compound  space group  method  result  measured
Mg2ZnCl6  C2/m  PBE+D3(BJ)  lattice constant a 15.59 Å; lattice parameter b 3.594 Å; unit-cell parameter c 7.151 Å; calculated density 2.777 g/cm³; average nearest-neighbor distance 2.483 Å; cell angle beta (conventional cell) 102.9 deg  -
MgGeO3  C2/m  MACE-MPA-0 (machine-learned potential)  volume 11.0 Å^3/atom  MgGeO3 (C2/c): volume = 10.88 Å³/atom (293 K, diffraction)